Simulation summary

Li2O2 (dilithium peroxide) (space group P-62m, no. 189), temperature: 300, grain: 5
functional: Boltzmann equation in r²SCAN
mean κ_lat at room temperature obtained by solving the phonon Boltzmann equation with r2SCAN force constants: 7.94 W m-1 K-1
worst-direction phonon thermal conductivity kph at room temperature (Boltzmann transport, r2SCAN): 6.74 W m-1 K-1
anisotropy factor κ_lat(max)/κ_lat(min) at room temperature from the BTE with the r2SCAN meta-GGA: 1.53
mean relative spectral width of the phonon modes at room temperature from Boltzmann transport theory at the r²SCAN level: 5.1 %
wave-like tunneling fraction of the lattice thermal conductivity at room temperature from the Boltzmann transport equation with r2SCAN: 14 %
orientationally averaged lattice thermal conductivity κ_lat for 5 nm grains at room temperature from the Boltzmann transport equation with r2SCAN: 3.92 W m-1 K-1

CsZn3PI4 (space group P3m1, no. 156), temperature: 300
functional: Boltzmann equation in r²SCAN+rVV10
mean κ_lat at room temperature obtained by solving the phonon Boltzmann equation with r2SCAN force constants: 0.25 W m-1 K-1
worst-direction phonon thermal conductivity kph at room temperature (Boltzmann transport, r2SCAN): 0.25 W m-1 K-1
anisotropy factor κ_lat(max)/κ_lat(min) at room temperature from the BTE with the r2SCAN meta-GGA: 1.02
r2SCAN+vdW average phonon linewidth-to-frequency ratio at room temperature: 7.3 %
wave-like tunneling fraction of the lattice thermal conductivity at room temperature from r2SCAN with van der Waals corrections: 54 %

HoPS4 (space group I41/acd), temperature: 300
functional: Boltzmann equation in r²SCAN+rVV10
mean κ_lat at room temperature obtained by solving the phonon Boltzmann equation with r2SCAN force constants: 1.61 W m-1 K-1
worst-direction phonon thermal conductivity kph at room temperature (Boltzmann transport, r2SCAN): 1.53 W m-1 K-1
anisotropy factor κ_lat(max)/κ_lat(min) at room temperature from the BTE with the r2SCAN meta-GGA: 1.15
r2SCAN+vdW average phonon linewidth-to-frequency ratio at room temperature: 3.1 %
wave-like tunneling fraction of the lattice thermal conductivity at room temperature from r2SCAN with van der Waals corrections: 18 %

InF3 (indium trifluoride) (space group R-3c, no. 167), temperature: 300
functional: Boltzmann equation in r²SCAN
mean κ_lat at room temperature obtained by solving the phonon Boltzmann equation with r2SCAN force constants: 4.91 W m-1 K-1

omeiite (OsAs2) (space group Pnnm), temperature: 300
functional: Boltzmann equation in r²SCAN
mean κ_lat at room temperature obtained by solving the phonon Boltzmann equation with r2SCAN force constants: 29.48 W m-1 K-1

CdBeF4 (space group I4_1/a, no. 88), temperature: 300
functional: Boltzmann equation in r²SCAN
mean κ_lat at room temperature obtained by solving the phonon Boltzmann equation with r2SCAN force constants: 3.56 W m-1 K-1

CuIn2S3Cl (space group R-3m, no. 166)
functional: Boltzmann equation in r²SCAN
mean κ_lat at room temperature obtained by solving the phonon Boltzmann equation with r2SCAN force constants: 3.12 W m-1 K-1

PrHoO2Te (space group I4mm, no. 107), temperature: 300
functional: Boltzmann equation in r²SCAN
mean κ_lat at room temperature obtained by solving the phonon Boltzmann equation with r2SCAN force constants: 4.68 W m-1 K-1
minimum over directions of the r2SCAN lattice thermal conductivity (LTC) at room temperature: 1.70 W m-1 K-1
lattice thermal conductivity anisotropy κ_max/κ_min at room temperature (r2SCAN): 3.6
mean relative phonon linewidth at room temperature (r2SCAN): 1.9 %
wave-like tunneling fraction of the lattice thermal conductivity at room temperature from the Boltzmann transport equation with r2SCAN: 3 %

CaBeAsF (space group P4/nmm, no. 129)
functional: Boltzmann equation in r²SCAN
mean κ_lat at room temperature obtained by solving the phonon Boltzmann equation with r2SCAN force constants: 9.88 W m-1 K-1

RhBO3 (space group R-3c, no. 167), temperature: 300, grain: 20
functional: Boltzmann equation in r²SCAN
mean κ_lat at room temperature obtained by solving the phonon Boltzmann equation with r2SCAN force constants: 63.16 W m-1 K-1
worst-direction phonon thermal conductivity kph at room temperature (Boltzmann transport, r2SCAN): 58.24 W m-1 K-1
anisotropy factor κ_lat(max)/κ_lat(min) at room temperature from the BTE with the r2SCAN meta-GGA: 1.13
mean relative spectral width of the phonon modes at room temperature from Boltzmann transport theory at the r²SCAN level: 0.6 %
wave-like tunneling fraction of the lattice thermal conductivity at room temperature from the Boltzmann transport equation with r2SCAN: 1 %
r2SCAN κph at room temperature for a crystallite size of 20 nm: 11.7 W m-1 K-1

1T-hafnium(IV) sulfide (space group P-3m1, no. 164)
functional: Boltzmann equation in r²SCAN+D4
mean κ_lat at room temperature obtained by solving the phonon Boltzmann equation with r2SCAN force constants: 13.13 W m-1 K-1

Rb2GeS3 (space group C2/m), temperature: 300
functional: Boltzmann equation in r²SCAN
mean κ_lat at room temperature obtained by solving the phonon Boltzmann equation with r2SCAN force constants: 0.53 W m-1 K-1

Rb3Ag3P2 (space group R-3m), temperature: 300
functional: Boltzmann equation in r²SCAN
mean κ_lat at room temperature obtained by solving the phonon Boltzmann equation with r2SCAN force constants: 0.75 W m-1 K-1
worst-direction phonon thermal conductivity kph at room temperature (Boltzmann transport, r2SCAN): 0.72 W m-1 K-1
anisotropy factor κ_lat(max)/κ_lat(min) at room temperature from the BTE with the r2SCAN meta-GGA: 1.06

TmOCl (space group R-3m, no. 166), temperature: 300
functional: Boltzmann equation in r²SCAN+rVV10
mean κ_lat at room temperature obtained by solving the phonon Boltzmann equation with r2SCAN force constants: 13.72 W m-1 K-1
worst-direction phonon thermal conductivity kph at room temperature (Boltzmann transport, r2SCAN): 1.42 W m-1 K-1
lattice thermal conductivity anisotropy κ_max/κ_min at room temperature (dispersion-corrected r2SCAN): 14.0
r2SCAN+vdW average phonon linewidth-to-frequency ratio at room temperature: 1.0 %
wave-like tunneling fraction of the lattice thermal conductivity at room temperature from the Boltzmann transport equation with r2SCAN: 0.0 %

Cs3CuGe4 (space group Pmmn), temperature: 300
functional: Boltzmann equation in r²SCAN
mean κ_lat at room temperature obtained by solving the phonon Boltzmann equation with r2SCAN force constants: 0.53 W m-1 K-1

BaAl2Ge2O8 (space group P-31c, no. 163), temperature: 300
functional: Boltzmann equation in r²SCAN
mean κ_lat at room temperature obtained by solving the phonon Boltzmann equation with r2SCAN force constants: 3.70 W m-1 K-1
minimum over directions of the r2SCAN lattice thermal conductivity (LTC) at room temperature: 1.75 W m-1 K-1
lattice thermal conductivity anisotropy κ_max/κ_min at room temperature (r2SCAN): 2.7
mean relative phonon linewidth at room temperature (r2SCAN): 2.1 %
wave-like tunneling fraction of the lattice thermal conductivity at room temperature from the Boltzmann transport equation with r2SCAN: 9 %

CaCl2-type platinic oxide, temperature: 300
functional: Boltzmann equation in r²SCAN
mean κ_lat at room temperature obtained by solving the phonon Boltzmann equation with r2SCAN force constants: 124.58 W m-1 K-1

Ca3Ir(CN)3 (space group P63/m), temperature: 300
functional: Boltzmann equation in r²SCAN
mean κ_lat at room temperature obtained by solving the phonon Boltzmann equation with r2SCAN force constants: 2.25 W m-1 K-1

ordered Sr0.5Ca0.5As (space group P-62m, no. 189)
functional: Boltzmann equation in r²SCAN+rVV10
mean κ_lat at room temperature obtained by solving the phonon Boltzmann equation with r2SCAN force constants: 4.19 W m-1 K-1
worst-direction phonon thermal conductivity kph at room temperature (Boltzmann transport, r2SCAN): 4.18 W m-1 K-1
wave-like tunneling fraction of the lattice thermal conductivity at room temperature from the Boltzmann transport equation with r2SCAN: 4 %
mean relative spectral width of the phonon modes at room temperature from Boltzmann transport theory at the r²SCAN level: 1.6 %
anisotropy factor κ_lat(max)/κ_lat(min) at room temperature from the BTE with the r2SCAN meta-GGA: 1.01
lattice thermal conductivity at room temperature for a grain size of 50 nm (dispersion-corrected r2SCAN): 2.2 W m-1 K-1

Na2TaNbS4 (space group P-6m2), temperature: 300
functional: Boltzmann equation in r²SCAN
mean κ_lat at room temperature obtained by solving the phonon Boltzmann equation with r2SCAN force constants: 13.93 W m-1 K-1

KCuO2 (potassium cuprate(III)) (space group Cmcm, no. 63), temperature: 300
functional: Boltzmann equation in r²SCAN
mean κ_lat at room temperature obtained by solving the phonon Boltzmann equation with r2SCAN force constants: 6.24 W m-1 K-1

NaLuGe (space group F-43m), temperature: 300, grain: 50
functional: Boltzmann equation in r²SCAN
mean κ_lat at room temperature obtained by solving the phonon Boltzmann equation with r2SCAN force constants: 9.48 W m-1 K-1
r2SCAN κph at room temperature for a crystallite size of 50 nm: 2.1 W m-1 K-1

rhabdophane-type yttrium(III) phosphate, temperature: 300
functional: Boltzmann equation in r²SCAN
mean κ_lat at room temperature obtained by solving the phonon Boltzmann equation with r2SCAN force constants: 3.55 W m-1 K-1
lab value: YPO4 (I41/amd): thermal conductivity 12.02 W/(m K) (polycrystal, 98% dense, 293 K, from thermal diffusivity and specific heat)

Li2Zn3Mo4N8 (space group P-3m1), temperature: 300
functional: Boltzmann equation in r²SCAN
mean κ_lat at room temperature obtained by solving the phonon Boltzmann equation with r2SCAN force constants: 12.55 W m-1 K-1
minimum over directions of the r2SCAN lattice thermal conductivity (LTC) at room temperature: 1.68 W m-1 K-1
lattice thermal conductivity anisotropy κ_max/κ_min at room temperature (r2SCAN): 10.7
mean relative phonon linewidth at room temperature (r2SCAN): 1.3 %
wave-like tunneling fraction of the lattice thermal conductivity at room temperature from the Boltzmann transport equation with r2SCAN: 3 %